Simulation summary

Q: What does DFT (LDA) give for In$_2$SiO in R$\bar{3}$m, no. 166 (remark: doubtful)?
A: The DOS within ~0.2 eV of E$_F$ is 0.287 states/eV per atom.

Task: estimate the DFT-r2SCAN result for InGaPSb in P3m1.
Answer: DOS within ~0.2 eV of E$_F$ 0.111 states/eV per atom

Task: estimate the rev-vdW-DF2 result for orthorhombic MgGeN$_2$ (remark: doubtful: it includes the strain energy of another functional's geometry).
Answer: ΔH$_f$ -0.73 eV/atom

Q: What does PET-OMat-S (machine-learned potential) give for AuPdRuV in Pmmm, no. 47 (remark: without LO-TO splitting)?
A: The ω$_{max}$(Γ) is 210 cm^-1.

Task: estimate the DFT (LDA) result for AlYN$_2$ in P3m1, no. 156 (ε_[1$\bar{1}$00] = +1.5%, uniaxial).
Answer: strain-induced change in total energy 1.224 meV atom⁻¹ and tension-positive uniaxial stress 1.878 GPa

Q: What does DFT-PBEsol give for Cs2MoF5 in P4/mmm (remark: not the ground state)?
A: The bulk modulus B is 23 GPa.

Task: estimate the PBEsol+DMFT result for ordered Hf$_{0.25}$Ti$_{0.75}$P in Pm$\bar{3}$m, no. 221 (at the lattice parameters of HfZr$_3$P$_4$).
Answer: max. long-lived d moment (PM state) 0.236 μ_B, largest instantaneous d-shell magnetic moment 1.621 μ_B and quasi-particle mass in units of the bare band mass 1.253

Task: estimate the DFT-r2SCAN result for In2GaN2As in P3m1.
Answer: V/N 17.8 Å³/atom

Q: What does DFT-PBEsol give for NiTiSi$_4$ in P4/mmm, no. 123 ((100) plane strained biaxially by +0.8%)?
A: The room-temperature resistivity is 15.5 μΩ-cm.

Task: estimate the DFT (LDA) result for SrSiF$_6$ in Fm$\bar{3}$m, no. 225.
Answer: static dielectric constant 4.1

Task: estimate the GW (G0W0 from r2SCAN) result for AlGa$_2$P$_2$N in I$\bar{4}$m2, no. 119.
Answer: calculated minimum direct band gap 1.668 eV

Q: What does DFT-PBEsol give for Ca$_3$N$_2$ in P$\bar{3}$m1, no. 164 ((10$\bar{1}$0) plane strained biaxially by +2.4%)?
A: The strain-induced change in total energy is 3.173 meV atom⁻¹ and the mean in-plane normal stress in the tension-positive convention is 1.291 GPa.

Q: What does DFT-PBEsol give for Pd$_2$Re in Cmcm, no. 63 (at the lattice parameters of ReNi$_2$) (remark: without LO-TO splitting)?
A: The ω$_{max}$(Γ) is 368 cm^-1.

Task: estimate the WC result for Zr2AgGa in P4/mmm.
Answer: ΔH$_f$ -0.36 eV/atom

Q: What does WC give for InTe-II?
A: The calculated bandgap energy is 0.00 eV.
Measurements on InTe (I4/mcm) find a band gap of 0.22 eV (polycrystal, optical absorption).

Task: estimate the DFT (LDA) result for AlGa$_2$ in C2/m, no. 12.
Answer: DOS within ~0.2 eV of E$_F$ 0.377 states/eV per atom and average electron speed at the Fermi level 12.28 10⁵ m/s

Q: What does rev-vdW-DF2 give for ordered In$_{0.6}$Al$_{0.4}$P in I$\bar{4}$m2, no. 119?
A: The hole effective mass (harmonic mean over directions) is 0.226 m₀.

Q: What does DFT-r2SCAN give for MgZn2O3 in P3m1 (+3% biaxial strain in the (0001) plane, other dimensions held)?
A: The strain-induced change in total energy is 20.80 meV atom⁻¹ and the mean in-plane normal stress in the tension-positive convention is 8.959 GPa.

Task: estimate the vdW-DF result for Pb3Cd2S3Te2 in R3m (remark: doubtful: it includes the strain energy of another functional's geometry).
Answer: ΔH$_f$ -0.54 eV/atom

Q: What does DFT-PBEsol give for InGa$_4$As$_4$Bi in Imm2, no. 44?
A: The V/N is 25.4 Å³/atom.

Q: What does DFT-r2SCAN give for Pb$_2$Ge$_3$C in Imm2, no. 44 (at the lattice parameters of Sn$_2$Ge$_3$C) (remark: doubtful)?
A: The DOS within ~0.2 eV of E$_F$ is 0.156 states/eV per atom.

Q: What does DFT-r2SCAN give for Mo$_5$W$_2$Ta in I4/mmm, no. 139?
A: The mass density is 13.38 g/cc, the ⟨d$_{NN}$⟩ is 2.737 Å, the unit cell dimension a is 4.481 Å, the c lattice constant is 12.71 Å and the mean bond length between the W site and its 8 nearest neighbours is 2.738 Å.

Q: What does DFT-HSE06 give for Hf$_4$CN$_3$ in Pmmm, no. 47?
A: The minimum optical phonon frequency ω$_{min}$ at the Γ point (imaginary modes negative) is 108.0 cm^-1.

Q: What does DFT-r2SCAN give for TaZnF$_6$ in P312, no. 149 (remark: doubtful: a missing or small moment may come from starting with too little spin, or none)?
A: The DOS within ~0.2 eV of E$_F$ is 1.359 states/eV per atom.